Simulation summary

MS1 predicts that orthorhombic In₂Ga₂P₃Bi (Cmm2) has a V/N of 25.8 A^3/atom.
r²SCAN gives YCuIn (P63/mmc) a bulk modulus B0 of 77 GPa.
r²SCAN gives tetragonal HgCu₄ (I4/m) a formation energy of 0.10 eV per atom.
Measurements on InS (Pnnm) find a smallest direct gap of 2.45 eV (single crystal, 290 K, electroreflectance). HSE predicts that rhombohedral indium monosulfide (InS) (R3̄m) has a computed lowest direct bandgap of 1.642 eV.
DFT-LDA predicts that trigonal TaTi₂S₅Se (P3m1) has a formation energy of -1.24 eV per atom.
r²SCAN+D3(BJ)-ATM predicts that hexagonal NaBC (P6₃/mmc) (+3% equibiaxial strain in (0001), other strain components zero) has a computed Eg of 1.49 eV.
r²SCAN predicts that trigonal Al₃As₂Sb (P3m1) has a V/N of 25.0 A^3/atom.
GGA-PBEsol predicts that trigonal TiSiC₂ (P3m1) (-1% [0001] uniaxial strain) has a V/N of 11.4 A^3/atom.
MACE-MPA-0 (machine-learned potential) gives tetragonal K₂RbOBr (P4/mmm) a minimum optical phonon frequency ω_min at the Γ point (imaginary modes negative) of 45.76 cm^-1.
GGA-PBEsol gives cubic Rb₂HgZnF₆ (Fm3̄m) a mean high-frequency relative permittivity of 2.814, a directionally averaged long-wavelength refractive index of 1.678 and a Δn (ne − no) of 0.000.
r²SCAN predicts that hexagonal Sc₆RhP₂ (P6̄2m) has a formation energy of -0.99 eV per atom.
HSE gives monoclinic Ba₂CN₂Cl₂ (C2/m) a bulk modulus B0 of 37 GPa.
r²SCAN+D3(BJ) gives rhombohedral Cd₆SeTe₅ (R3) (remark: doubtful: it includes the strain energy of another functional's geometry) a formation energy of -0.55 eV per atom.
TM gives orthorhombic CaLaNi₂Si₄ (Amm2) ((100) plane strained biaxially by +2%) a computed Eg of 0.00 eV.
HSE predicts that orthorhombic Cs₂Rb₂K₃NaS₄ (Fmm2) (remark: doubtful: it includes the strain energy of another functional's geometry) has an enthalpy of mixing ΔH_mix from the P4mm end members CsRbNa₂S₂ and CsRbK₂S₂ of 10.93 meV atom⁻¹.
DD-r²SCANH gives monoclinic BaSr₂CaSe₄ (P2/m) a computed Eg of 3.64 eV.
PET-OMat-S (machine-learned potential) gives hexagonal silver fluoride (AgF) (P6₃/mmc) ((0001) plane strained biaxially by +1.2%) an energy relative to the unstrained structure of 0.356 meV atom⁻¹ and an average of the two in-plane principal stresses (tension taken as positive) of 0.325 GPa.
GGA-PBEsol predicts that rhombohedral Na₂InBiCl₆ (R3) has a stiffness matrix element C13 of 14.41 GPa, a stiffness matrix element C33 of 22.83 GPa, a stiffness matrix element C44 of 7.58 GPa, an isotropic Poisson ratio (VRH) of 0.359, a speed of sound (longitudinal, polycrystalline) of 2.777 km/s and an aggregate shear-wave velocity VS of 1.300 km/s.
DFT-LDA predicts that rhombohedral Be₃CdZn₃Se₇ (R3m) (remark: doubtful: it includes the strain energy of another functional's geometry) has a formation energy of -0.64 eV per atom.
Experiment gives unstrained Cu2CdGeSe4 (α, stannite type, I-42m) a band gap of 1.29 eV. AM05 predicts that stannite copper cadmium germanium selenide (I4̄2m) (+1.6% [100] uniaxial strain) has a computed Eg of 0.00 eV.
r²SCAN gives tetragonal MnCrAl (P4/nmm) a stiffness matrix element C33 of 318.6 GPa, a stiffness matrix element C44 of 150.1 GPa, an isotropic Poisson ratio (VRH) of 0.234, a speed of sound (longitudinal, polycrystalline) of 7.900 km/s, an aggregate shear-wave velocity VS of 4.655 km/s and a ΘD (elastic) of 674.1 K.
GGA-PBEsol predicts that trigonal MgCd₃Te₄ (P3m1) has a minimum optical phonon frequency ω_min at the Γ point (imaginary modes negative) of 23.30 cm^-1.
PET-OMAD-S (machine-learned potential) gives rhombohedral GeSiC₂ (R3m) (-0.5% [0001] uniaxial strain) a V/N of 11.4 A^3/atom.
r²SCAN gives rhombohedral Sn₄STe₃ (R3̄m) a ρ of 6.125 g/cc, an average nearest-neighbor distance of 3.089 Å, a unit-cell parameter a of 4.410 Å, a lattice constant c of 42.97 Å and an average nearest-neighbor distance at the 6-coordinate Sn site of 3.115 Å.